First-principles data

TiSb2(010) surface (Pnnm, #58); r²SCAN+rVV10; surface energy per unit area 0.95 J/m^2
FeGaO3 (C2/m); r²SCAN+U; highest magnetic moment on any atom 3.99 μ_B; μ_0M_s 0.00 T; energy change from FM to the most stable non-FM ordering -28 meV per magnetic atom [measured: FeGaO3 (Pc2_1n, Pna21): ordered moment 4.5 μB (for Fe, Fe2 site); FeGaO3 (orthorhombic Pc2_1n, Pna21): saturation moment per atom 0.09 μB (ceramic, 5 K, vibrating sample magnetometry)]
CdTe (Pbca, #61); r²SCAN+rVV10; donor level depth EC − ED (hydrogenic model) 15.1 meV; donor Bohr radius 44.6 Å; effective static dielectric constant seen by a point charge 10.7
AsP3 (P21/m); r²SCAN+rVV10; shear modulus of elasticity 22 GPa; E-modulus 54 GPa
NbAlTe2I5 (C2/m, #12); HSE; calculated VBM–CBM gap 1.32 eV
Hf3Sr4O10 (I4/mmm, #139); HSE; calculated VBM–CBM gap 5.29 eV
RuTiCuO6 (Cmmm, #65); r²SCANh (remark: the magnetic order is undecided); highest magnetic moment on any atom 0.95 μ_B; μ_0M_s 0.00 T; energy change from FM to the most stable non-FM ordering -30 meV per magnetic atom
C14 ZrAl2 (P63/mmc); r²SCAN, from the Fermi surface; mean intraband plasma frequency 1.98 eV
Pt4BaSi2 (P4/mmm, #123); r²SCAN; E_form -0.61 eV atom⁻¹
BeCu2SiS4 (I-4, #82); HSE; calculated smallest direct gap 2.99 eV
Sn2Zn3Li2S8 (P-4, #81); derived from HSE06, and from the study of doping limits (r²SCAN, against HSE06's band edges); separation of the n-type and p-type Fermi-level pinning energies 0.74 eV
Os4ThSb12 (Im-3, #204); the study of doping limits (r²SCAN+rVV10, against HSE06's band edges); E_pin(p-type) − E_VBM -0.45 eV; n-type doping limit below the conduction band minimum 0.47 eV
Li3CsSi4O10 (C2/m, #12); HSE; calculated smallest direct gap 6.36 eV
W2Ta2LiKTe3 (Cmcm, #63); a learned potential, on a structure that the potential relaxed and DFT didn't; mean atomic volume of the structure optimised with a machine-learned potential and not with DFT 22.94 Å3/atom; formation energy from a machine-learning potential on its own relaxed structure without DFT relaxation -0.433 eV atom⁻¹; MLP-predicted formation energy with respect to competing phases for a structure relaxed by the MLP only, without DFT 183 meV/atom
PdAs2(100) surface (Pa-3, #205); r²SCAN; r2SCAN-calculated energy of nondissociative adsorption of O2 -0.36 eV
Cs2PbC14Bi6 (Pm); r²SCAN+rVV10, for its lowest face; specific surface energy 0.17 J/m^2; electron work function 2.38 eV
Be6KI13(10-10) surface (R-3, #148); r²SCAN+rVV10; surface energy per unit area 0.21 J/m^2
Zn3Ni8GeSi12 (F-43m, #216); r²SCAN; magnetic moment per atom 0.00 μB per atom
Sn2GaHf4N2(0001) surface (P6_3/mmc, #194); r²SCAN; surface energy per unit area 0.12 J/m^2
TiBeN2(01-13) surface (P3m1, #156); r²SCAN; surface energy per unit area 1.63 J/m^2
Ge2TeI2 (R-3m, #166); HSE06+D3; magnetic moment per atom 0.00 μB per atom
Mn2FeNi4Cd4 (P4/mmm); r²SCAN; magnetic moment per atom 1.13 μB per atom
Ti14Zr2ScAuCd14O48 (R3, #146); r²SCAN; magnetic moment per atom 0.00 μB per atom
PtGe2 (Cmce, #64), dilute P impurity; r²SCAN; solution enthalpy ΔH_sol of phosphorus 0.22 eV; P solution enthalpy at saturation 0.90 eV; volume change per P solute atom -2.6 Å³; heat of solution at saturation minus that from the element 0.68 eV
Al6Ga2Co(10-10) surface (P-62m, #189), ISPIN = 1; r²SCAN; surface energy per unit area 0.93 J/m^2
Sn2TeI2 (P21/m); r²SCAN+rVV10; E_form -0.41 eV atom⁻¹
Au3Li2 (P4/m, #83); DFT-LDA; atomic volume 14.8 Å3/atom
Sr4H2O3 (R-3m, #166); G0W0 with spin-orbit coupling; calculated VBM–CBM gap 4.17 eV
fluorite-type HgF2; r²SCAN+rVV10; ρ_calc 9.42 g/cm³; cohesive energy per atom 2.49 eV atom⁻¹ [measured: cohesive energy 2.25 eV per atom (heats of formation)]
MoBiSrLiO6(110) surface (Pna2_1, #33); r²SCAN; surface energy per unit area 0.38 J/m^2
V5TiC6 (C2/m, #12); r²SCAN; shear modulus of elasticity 221 GPa; E-modulus 535 GPa
HfScN2 (P4/mmm, #123); r²SCAN; E_form -2.11 eV atom⁻¹